DFT results

r2SCAN meta-GGA predicts that TiPdSi [P-62m] has a mass per unit volume of 6.825 g/cm3, an average distance from each atom to its closest neighbor of 2.509 Å, a unit-cell edge length a of 6.415 Å, a c of 3.735 Å and a mean bond length at the Si site for 9-fold coordination of 2.581 Å.

r2SCAN meta-GGA predicts that SrCaIrAuIn4 [P1] has a mass per unit volume of 8.459 g/cm3, an average distance from each atom to its closest neighbor of 2.848 Å, a unit-cell edge length a of 5.871 Å, a lattice parameter b of 8.631 Å, a c of 9.066 Å and a mean bond length at the Sr site for 13-fold coordination of 3.430 Å.

r2SCAN meta-GGA predicts that NaCu4SeS3 [P3m1, no. 156] has a mass per unit volume of 4.816 g/cm3, an average distance from each atom to its closest neighbor of 2.331 Å, a unit-cell edge length a of 3.837 Å, a c of 12.23 Å, a mean bond length at the S site for 4-fold coordination of 2.274 Å and a mean bond length at the Se site for 4-fold coordination of 2.347 Å.

r2SCAN meta-GGA gives Zn4Cu3Ag [R-3m, no. 166] a mass per unit volume of 8.721 g/cm3, an average distance from each atom to its closest neighbor of 2.660 Å, a unit-cell edge length a of 5.326 Å, a c of 13.02 Å, a mean bond length at the Ag site for 12-fold coordination of 2.661 Å and a mean bond length at the Cu site for 12-fold coordination of 2.661 Å.

r2SCAN meta-GGA gives Sr2Pt8SbP11 [P1, no. 1] a mass per unit volume of 9.231 g/cm3, an average distance from each atom to its closest neighbor of 2.343 Å, a unit-cell edge length a of 5.824 Å, a lattice parameter b of 5.836 Å, a c of 11.65 Å and a mean bond length at the Sb site for 4-fold coordination of 2.524 Å.

r2SCAN meta-GGA gives RuRh3Al8 [Immm] a mass per unit volume of 6.231 g/cm3, an average distance from each atom to its closest neighbor of 2.586 Å, a unit-cell edge length a of 4.471 Å, a lattice parameter b of 8.330 Å, a c of 8.952 Å and a mean bond length at the Ru site for 14-fold coordination of 2.783 Å.

r2SCAN meta-GGA predicts that CSiGe2 [Pmn21, no. 31] has a mass per unit volume of 4.734 g/cm3, an average distance from each atom to its closest neighbor of 1.968 Å, a unit-cell edge length a of 3.563 Å, a lattice parameter b of 5.098 Å, a c of 7.158 Å and a nearest-neighbor distance averaged over Si atoms of 1.882 Å.

r2SCAN meta-GGA gives MnNi4Si2Ge4 [I-42m, no. 121] a mass per unit volume of 6.676 g/cm3, an average distance from each atom to its closest neighbor of 2.317 Å, a unit-cell edge length a of 6.089 Å, a c of 8.540 Å, a mean bond length at the Ge site for 4-fold coordination of 2.413 Å and a mean bond length at the Si site for 4-fold coordination of 2.274 Å.

r2SCAN meta-GGA gives ordered PtSe0.25S0.75 [Pm-3m, no. 221] a mass per unit volume of 12.08 g/cm3, an average distance from each atom to its closest neighbor of 2.541 Å, a unit-cell edge length a of 5.083 Å, a mean bond length at the S site for 6-fold coordination of 2.541 Å and a mean bond length at the Se site for 6-fold coordination of 2.541 Å.

r2SCAN meta-GGA predicts that BaSrAg2AsSb [Imm2, no. 44] has a mass per unit volume of 6.208 g/cm3, an average distance from each atom to its closest neighbor of 2.952 Å, a unit-cell edge length a of 4.710 Å, a lattice parameter b of 17.74 Å, a c of 8.163 Å and a mean bond length at the Ba site for 12-fold coordination of 3.517 Å.

DFT (PBEsol) predicts that Ti8Co6PdPt [P2/m] (remark: doubtful) has a mass per unit volume of 8.041 g/cm3, an average distance from each atom to its closest neighbor of 2.505 Å, a unit-cell edge length a of 7.291 Å, a lattice parameter b of 4.251 Å, a c of 7.312 Å and a β (conventional cell) of 108.9 °.

DFT (PBEsol) gives Ag8AlGa3 [Cm] a mass per unit volume of 9.327 g/cm3, an average distance from each atom to its closest neighbor of 2.809 Å, a unit-cell edge length a of 8.175 Å, a lattice parameter b of 7.897 Å, a c of 6.394 Å and a β (conventional cell) of 108.5 °.

r2SCAN meta-GGA predicts that Ta3NbV2N3 [P1, no. 1] has a mass per unit volume of 11.55 g/cm3, an average distance from each atom to its closest neighbor of 2.074 Å, a unit-cell edge length a of 4.835 Å, a lattice parameter b of 5.170 Å, a c of 5.173 Å and a mean bond length at the Nb site for 3-fold coordination of 2.142 Å.

HSE06 hybrid DFT gives SrCaSn [Pnma] a mass per unit volume of 3.863 g/cm3, an average distance from each atom to its closest neighbor of 3.298 Å, a unit-cell edge length a of 8.469 Å, a lattice parameter b of 5.178 Å, a c of 9.661 Å and a mean bond length at the Sr site for 16-fold coordination of 3.996 Å. Experimentally, it has a = 8.421, b = 5.168, c = 9.685 Å (single crystal, single-crystal X-ray diffraction, on the paper's own axes).

r2SCAN meta-GGA predicts that W2Ir3RhAl2 [I4mm, no. 107] has a mass per unit volume of 16.24 g/cm3, an average distance from each atom to its closest neighbor of 2.614 Å, a unit-cell edge length a of 4.009 Å, a c of 14.02 Å, a mean bond length at the Rh site for 12-fold coordination of 2.720 Å and a mean bond length at the Ir site for 12-fold coordination of 2.721 Å.

r2SCAN meta-GGA gives CoV2Se4 [C2/m, no. 12] a mass per unit volume of 6.727 g/cm3, an average distance from each atom to its closest neighbor of 2.415 Å and a mean bond length at the Co site for 6-fold coordination of 2.441 Å.

HSE06 hybrid DFT gives Pb6S2Te3Se [C2, no. 5] a mass per unit volume of 7.885 g/cm3, an average distance from each atom to its closest neighbor of 3.040 Å, a unit-cell edge length a of 7.707 Å, a lattice parameter b of 13.34 Å, a c of 7.714 Å and a β (conventional cell) of 110.0 °.

r2SCAN meta-GGA gives RhWO5 [Pmma, no. 51] a mass per unit volume of 7.664 g/cm3, an average distance from each atom to its closest neighbor of 1.901 Å, a unit-cell edge length a of 6.834 Å, a lattice parameter b of 3.766 Å, a c of 6.175 Å and a mean bond length at the W site for 5-fold coordination of 1.908 Å.

r2SCAN meta-GGA predicts that Mn4Co6SiGe [Amm2, no. 38] has a mass per unit volume of 8.181 g/cm3, an average distance from each atom to its closest neighbor of 2.418 Å, a unit-cell edge length a of 5.650 Å, a lattice parameter b of 4.004 Å, a c of 12.10 Å and a mean bond length at the Si site for 8-fold coordination of 2.418 Å.

r2SCAN meta-GGA predicts that SrLaCu2Ga12 [I4/mmm, no. 139] has a mass per unit volume of 6.592 g/cm3, an average distance from each atom to its closest neighbor of 2.623 Å, a unit-cell edge length a of 6.227 Å, a c of 15.46 Å, a mean bond length at the Sr site for 16-fold coordination of 3.364 Å and a mean bond length at the La site for 16-fold coordination of 3.371 Å.

HSE06 hybrid DFT gives LuAlH5F [I4mm] a mass per unit volume of 3.441 g/cm3, an average distance from each atom to its closest neighbor of 1.765 Å, a unit-cell edge length a of 5.305 Å, a c of 7.749 Å and a nearest-neighbor distance averaged over H atoms of 1.704 Å.

DFT (PBEsol) predicts that Mn8P2Sb5As [Cm, no. 8] has a mass per unit volume of 7.937 g/cm3, an average distance from each atom to its closest neighbor of 2.378 Å, a unit-cell edge length a of 11.48 Å, a lattice parameter b of 6.940 Å, a c of 8.459 Å and a β (conventional cell) of 132.6 °.

r2SCAN meta-GGA gives Ba6MoWO12 [R-3, no. 148] a mass per unit volume of 5.830 g/cm3, an average distance from each atom to its closest neighbor of 2.152 Å, a unit-cell edge length a of 10.30 Å, a c of 12.04 Å, a mean bond length at the Mo site for 6-fold coordination of 1.948 Å and a mean bond length at the W site for 6-fold coordination of 1.944 Å.

HSE06 hybrid DFT gives BeZn3HgTe5 [P1, no. 1] a mass per unit volume of 6.071 g/cm3, an average distance from each atom to its closest neighbor of 2.570 Å, a unit-cell edge length a of 6.123 Å, a lattice parameter b of 7.469 Å, a c of 7.498 Å and a mean bond length at the Zn site for 4-fold coordination of 2.661 Å.

r2SCAN meta-GGA predicts that InCu5Ga2 [I4/mmm] has a mass per unit volume of 8.763 g/cm3, an average distance from each atom to its closest neighbor of 2.602 Å, a unit-cell edge length a of 6.099 Å, a c of 5.828 Å, a mean bond length at the In site for 12-fold coordination of 2.729 Å and a mean bond length at the Cu site for 12-fold coordination of 2.729 Å.

DFT (PBEsol) predicts that Zn2In2GaGe [P1, no. 1] has a mass per unit volume of 7.135 g/cm3, an average distance from each atom to its closest neighbor of 2.663 Å, a mean bond length at the Ga site for 4-fold coordination of 2.687 Å and a mean bond length at the Ge site for 4-fold coordination of 2.648 Å.

DFT (PBEsol) gives In4TeS3 [Pm] a mass per unit volume of 5.616 g/cm3, an average distance from each atom to its closest neighbor of 2.574 Å, a unit-cell edge length a of 4.549 Å, a lattice parameter b of 4.062 Å, a c of 10.93 Å and a β (conventional cell) of 90.82 °.

r2SCAN meta-GGA gives Ti3Pd2PtGe2Si [Amm2] a mass per unit volume of 8.757 g/cm3, an average distance from each atom to its closest neighbor of 2.547 Å, a unit-cell edge length a of 3.709 Å, a lattice parameter b of 11.36 Å, a c of 6.524 Å and a mean bond length at the Pd site for 4-fold coordination of 2.485 Å.

r2SCAN meta-GGA gives CuAu3Ag2In4Sn2 [Fmm2, no. 42] a mass per unit volume of 9.713 g/cm3, an average distance from each atom to its closest neighbor of 2.723 Å, a unit-cell edge length a of 9.184 Å, a lattice parameter b of 9.227 Å, a c of 12.64 Å and a mean bond length at the Au site for 8-fold coordination of 2.827 Å.

DFT (PBEsol) predicts that RbNbI5Cl [P1, no. 1] has a mass per unit volume of 4.660 g/cm3, an average distance from each atom to its closest neighbor of 2.755 Å, a unit-cell edge length a of 6.778 Å, a lattice parameter b of 6.912 Å, a c of 6.947 Å and a nearest-neighbor distance averaged over Cl atoms of 2.342 Å.

HSE06 hybrid DFT predicts that Cu4Hg2Si2Te7S [P1, no. 1] has a mass per unit volume of 6.242 g/cm3, an average distance from each atom to its closest neighbor of 2.491 Å, a unit-cell edge length a of 6.988 Å, a lattice parameter b of 7.252 Å, a c of 8.593 Å and a mean bond length at the S site for 4-fold coordination of 2.492 Å.

r2SCAN meta-GGA gives Zr2NbTi3Ge2Si [Amm2] a mass per unit volume of 6.307 g/cm3, an average distance from each atom to its closest neighbor of 2.646 Å, a unit-cell edge length a of 3.704 Å, a lattice parameter b of 12.06 Å, a c of 6.980 Å and a mean bond length at the Zr site for 11-fold coordination of 2.967 Å.